DFT results

According to r2SCAN, Cl substituting for S (site 1 of 3) in Zn2SSe (space group Cm) (1 in 9) has a length of lattice vector a of 6.823 Å, a length of lattice vector b of 3.940 Å, a cell length c of 19.42 Å, a ⟨dNN⟩ (dopant site, 4-fold coordination) of 2.582 Å and a ΔV/V (per-atom volumes) of 2.283 %. At the MACE-MPA-0 (machine-learned potential) level, ZrTi3N2 (space group Amm2) shows a formation enthalpy of -1.28 eV atom⁻¹. According to vdW-DF-C09, a (100)-oriented Rh₂LaSbAs surface (space group No. 129) (8.8 Å thick film) has a calculated band gap Eg of 0.00 eV. According to LDA, Ir₂ZrCa (space group No. 123) (remark: doubtful: it includes the strain energy of another functional's geometry) has a formation enthalpy of -0.65 eV atom⁻¹. At the v2-sregTM level, neutral interstitial O in GaVMgO₄ (space group No. 74) (calculated in a cell of 28 atoms) shows a density of states within about 0.4 eV of the Fermi energy of 0.140 states/eV per atom, a spin polarization around the Fermi energy of 93.85 %, a total magnetic moment per cell of 5.999 μ_B and a largest local spin magnetic moment μ_spin of 1.790 μ_B. According to HSE12, a (110)-oriented CrBaO₄ surface (space group No. 141) (5.6 Å thick film) has a calculated band gap Eg of 4.82 eV. Measurements on bulk CrBaO4 (Pnma) find a band gap of 2.63 eV (powder, UV-visible diffuse reflectance). At the r2SCAN level, a (001)-oriented Ga₂Mg₅ surface (space group No. 15) (6.8 Å thick film) (remark: doubtful: it includes the strain energy of another functional's geometry) shows a surface energy of 0.80 J m-2. According to r2SCAN, substitutional B on the N site (next to 3 Hf and 3 Zr) in TiZr₄Hf₃N₈ (space group No. 166) (1 out of 16) has a density of states within about 0.4 eV of the Fermi energy of 0.328 states/eV per atom. At the r²SCAN+D3(BJ) level, the (11-20) surface of Cs2Y2S3Te (space group P3m1) (6.2 Å film) shows an electron affinity χ of 1.92 eV. According to HISS, the (010) surface of SrLa5Au6 (space group Cmmm) (7.9 Å film) has a workfunction of 2.88 eV. At the MS0 level, In substituting for Tl (6-fold site) in NaAgTl2F6 (space group R3) (1 in 6) shows a calculated width of the largest electronic gap close to EF of 2.320 eV and a calculated energy separation between the highest filled and lowest empty states of 2.320 eV. According to MS2, Al₂Ga₃InAs₂Sb₄ (space group No. 1) (remark: doubtful: it includes the strain energy of another functional's geometry) has a formation enthalpy of -0.22 eV atom⁻¹.